Simulation summary

| Compound | Symmetry | System | experimental value | Functional | Remark | Atomic volume [Å³/atom] |
|---|---|---|---|---|---|---|
| In2AlPAs2 | Cm | at p = 2 GPa | - | MACE-MPA-0+D3(BJ) (machine-learned potential) | - | 25 |
| Ni2GeSi | Pmc21 | - | - | PBEsol | - | 13 |
| zinc-blende InSb | F-43m | -1% biaxial strain in the (111) plane | unstrained InSb (F-43m): volume 34.12 Å³/atom (diffraction) | PBEsol | - | 34 |
| CrRuO3 | R3c | - | - | PBE | not the ground state | 10 |
| CoMnO3 | R-3 | [0001] axis strained uniaxially by -3% | - | PET-OMat-S (machine-learned potential) | - | 10 |
| Ni5Au2 | C2/m | - | - | PBE | - | 13 |
| VAg4Cd | Cmc21 | - | - | PBE | - | 19 |
| PbBi2S2Te2 | I-4m2 | - | - | PBE | - | 31 |
| Pt4Ni4Ge3Si5 | Pm | [010] axis strained uniaxially by +2.4% | - | PBEsol | - | 14 |
| GeSi2O6 | C222 | at p = 9 GPa | - | rigid-ion Morse (force field) | - | 14 |
| gamma-Ba4Ta2O9 | P63/m | (0001)-plane biaxial strain: -1.2% | unstrained Ba4Ta2O9 (P63/m): volume 17.83 Å³/atom (diffraction) | PBEsol | - | 17 |
| CuSnO2 | P4mm | - | - | rev-vdW-DF2 | - | 16 |
| NbRu | R-3m | - | NbRu (P4/mmm): volume 15.21 Å³/atom (diffraction) | r2SCAN | - | 16 |
| Ti2Ta2Ru5Al | Amm2 | - | - | PBEsol | - | 15 |
| W2Mo | Fmmm | [010] axis strained uniaxially by -0.75% | - | PBEsol | - | 16 |
| PdPt3Ge4 | Pm | +2.25% biaxial strain in the (010) plane | - | PET-OMAD-S (machine-learned potential) | - | 16 |
| Ag2NiSn | Fm-3m | - | - | r2SCAN+rVV10 | - | 17 |
| Ga5SbSe2Te7 | P3m1 | - | - | rVV10 | - | 28 |
| 3R-MoSSe | - | (0001)-plane biaxial strain: -3% | - | PBE+D3(BJ) | - | 18 |
| CaFeO2 | Cmmm | - | CaFeO2 (P4/mmm): volume 12.69 Å³/atom (diffraction) | PBE | not the ground state | 12 |
| InAlBN3 | P3m1 | - | - | PET-OMat-S (machine-learned potential) | - | 11 |
| wurtzite AlN | - | (0001)-plane biaxial strain: +1.5% | unstrained AlN (P63mc): volume 10.43 Å³/atom (diffraction) | PBE+D4 | - | 11 |
| WMo3 | Pmma | [001] axis strained uniaxially by +1.2% | - | PBEsol | - | 15 |
| PtCuAl4 | P4/mmm | - | - | r2SCAN | - | 17 |